First-principles data

We ran DFT (r2SCAN) on K$_2$RbAg$_3$O$_6$ (P2/m, monoclinic) and found that its transverse sound velocity v$_t$ of the polycrystalline aggregate is 2.169 km s⁻¹ and its Debye temperature (elastic) is 285.1 K. When a neutral sulfur monovacancy (VS) (site 3 of 6) in HfZrPtS$_6$ (P3m1, trigonal) (36-atom cell, chemical potentials of the pure elements) is calculated with PET-OMat-S+D3(BJ) (machine-learned potential), the energy of formation is 3.7 eV. When Ba$_4$ZnCd$_3$O$_4$S$_4$ (Cm, monoclinic) is calculated with SevenNet-0+D3(BJ) (machine-learned potential), the ΔH$_f$ is -1.8 eV atom⁻¹. We ran hybrid DFT (HSE06) on the Cs$_2$CaF$_4$ (001) surface (I4/mmm, tetragonal) (t$_{film}$ = 14.7 Å) and found that its mean nearest-neighbour distance is 2.490 Å, its slab thickness between the outermost nuclei is 11.97 Å and its minimum distance between any two atoms is 2.234 Å. When the In$_2$Te (0001) surface (P-3m1, trigonal) (t$_{film}$ = 11.0 Å) is calculated with hybrid DFT (HSE06), the average DOS within approximately ±0.2 eV of the Fermi level is 0.369 states/eV per atom. We ran DFT (LDA) on Pd$_4$SeS$_7$ (P3m1, trigonal) and found that its calculated E$_{gap}$ is 0.0 eV. When hafnium on the tantalum site (HfTa) (3-fold site) in hexagonal perovskite Ba$_5$Ta$_4$O$_{15}$ (1 out of 4) is calculated with r²SCAN-L, the calculated maximum gap around the Fermi energy is 2.985 eV and the calculated HOMO-LUMO energy gap ΔE$_{HL}$ is 0.000 eV. As measured, undoped Ba5Ta4O15 (layered perovskite type, P-3m1) has a band gap of 3.9 eV (powder). When lead on the aluminum site (PbAl) (site 2 of 3) in Ga$_5$Al$_3$As$_8$ (R3m, rhombohedral) (1 out of 9) is calculated with DFT (PBEsol), the substitutional energy is 2.0 eV. We ran DFT (r2SCAN) on the MgAuZn$_2$ (100) surface (I-4m2, tetragonal) (t$_{film}$ = 10.1 Å) and found that its mean nearest-neighbour distance is 2.727 Å, its slab thickness between the outermost nuclei is 8.478 Å and its minimum distance between any two atoms is 2.682 Å. We ran DFT (PBEsol) on FeBi2SnO6 (P21/c) and found that its Debye temperature (elastic) is 344.4 K. When BeAcGeH (P3m1, trigonal) is calculated with DFT (r2SCAN), the calculated maximum gap around the Fermi energy is 0.857 eV and the calculated HOMO-LUMO energy gap ΔE$_{HL}$ is 0.857 eV. When the TiNb$_2$Ga$_2$ (101) surface (P4/mbm, tetragonal) (t$_{film}$ = 12.4 Å) is calculated with DFT (r2SCAN), the average DOS within approximately ±0.2 eV of the Fermi level is 0.712 states/eV per atom. We ran OFR2 on selenium on the phosphorus site (SeP) (site 3 of 3) in Al$_7$N$_4$P$_3$ (Cm, monoclinic) (1 out of 6) (remark: doubtful: it includes the strain energy of another functional's geometry) and found that its substitutional energy is 0.4 eV. When sodium on the titanium site (NaTi) (site 3 of 3) in Ti$_5$Al$_2$C$_3$ MAX phase (1 out of 20) is calculated with r²SCAN+SOC, the average DOS within approximately ±0.4 eV of the Fermi level is 0.393 states/eV per atom. We ran MACE-MPA-0 (machine-learned potential) on Sc$_3$Pd$_2$Zn$_3$ (P-62m, hexagonal) (remark: without LO-TO splitting) and found that its maximum zone-center phonon frequency (no LO-TO splitting) is 219 cm-1. When the Sr$_2$Zn$_2$GeSn (11-20) surface (P-6m2, hexagonal) (t$_{film}$ = 8.9 Å) is calculated with DFT (PBEsol), the E$_{surf}$ is 0.9 J/m^2. When the (11-20) surface of K4NaAt5 (R-3m) (7.5 Å film) is calculated with hybrid DFT (HSE06), the calculated direct gap E$_g$,dir is 3.431 eV. When Ba4Ca2FeRuSe12 (C2/m) is calculated with PET-OMat-S (machine-learned potential), the bulk modulus B$_0$ is 43 GPa. We ran hybrid DFT (HSE06) on a neutral zirconium monovacancy (VZr) in HfZrCS (R3m, rhombohedral) (28 atoms per supercell) and found that its average DOS within approximately ±0.4 eV of the Fermi level is 0.222 states/eV per atom. When Eu$_2$CoS$_2$Te$_2$O$_{14}$ (P-1, triclinic) is calculated with hybrid DFT (HSE06) (remark: doubtful), the calculated maximum gap around the Fermi energy is 2.606 eV. We ran AM05 on aluminum on the cobalt site (AlCo) in MgLa$_2$CoC (P4/mmm, tetragonal) (1 out of 6) (remark: doubtful: it includes the strain energy of another functional's geometry) and found that its substitutional energy is 0.0 eV. When nitrogen on the oxygen site (NO) (site 1 of 3) in Ca$_2$Co$_3$O$_8$ (C2/m, monoclinic) (1 out of 16) is calculated with r²SCAN+rVV10, the average DOS within approximately ±0.4 eV of the Fermi level is 0.272 states/eV per atom, the spin polarisation in the vicinity of the Fermi level is -91.89 %, the total magnetization of the cell is 7 Bohr magnetons and the largest on-site spin moment is 0.899 Bohr magnetons. When AgCu$_4$Al$_3$ (P3m1, trigonal) is calculated with hybrid DFT (HSE06), the calculated E$_{gap}$ is 0.0 eV. We ran DFT (r2SCAN) on a neutral gold monovacancy (VAu) in BaInAuGe$_2$ (I4mm, tetragonal) (25 atoms per supercell) and found that its average DOS within approximately ±0.4 eV of the Fermi level is 0.379 states/eV per atom. When K$_2$SiP$_2$ (Ibam, orthorhombic) is calculated with DFT (r2SCAN), the cell length a is 6.869 Å, the b is 12.98 Å and the cell parameter along the c axis is 6.095 Å. As measured, it has a = 6.867 Å (quoted from Eisenmann and Somer, on the paper's own axes). We ran DFT (r2SCAN) on a neutral H interstitial in HfFeCo4 (F-43m) (24-atom cell) and found that its average DOS within approximately ±0.4 eV of the Fermi level is 0.885 states/eV per atom, its spin polarisation in the vicinity of the Fermi level is -57.76 %, its total magnetization of the cell is 35.04 Bohr magnetons and its largest on-site spin moment is 3.109 Bohr magnetons. When a neutral tin monovacancy (VSn) in Au$_2$In$_6$Sn (P-3m1, trigonal) (36-atom cell, chemical potentials of the pure elements) is calculated with hybrid DFT (HSE06) (remark: doubtful: it includes the strain energy of another functional's geometry), the energy of formation is 0.5 eV. We ran PET-OMAD-S (machine-learned potential) on the HfWO$_4$ (110) surface (I4$_1$md, tetragonal) (t$_{film}$ = 7.2 Å) and found that its E$_{surf}$ is 1.3 J/m^2. When sulfur on the oxygen site (SO) (site 2 of 3) in HfTi$_3$O$_8$ (Immm, orthorhombic) (1 out of 32) is calculated with DFT (PBEsol), the substitutional energy is 4.3 eV. When Cs$_2$Cd$_2$AsBi (P4mm, tetragonal) is calculated with vdW-DF-cx, the average DOS within approximately ±0.4 eV of the Fermi level is 0.115 states/eV per atom. We ran DFT (r2SCAN) on a neutral Al vacancy (next to 6 Al, 2 Mo, 2 Nb and 2 Ti) in TiNbMoAl5 (P4/mmm) (32-atom cell) and found that its average nearest-neighbor outward relaxation at the defect site is -0.030 Å and its displacement d$_{max}$ of the most displaced host atom is 0.063 Å. When the MgPb$_2$Se$_3$ (10-10) surface (P-3m1, trigonal) (t$_{film}$ = 10.8 Å) is calculated with DFT (r2SCAN), the E$_{surf}$ is 0.5 J/m^2.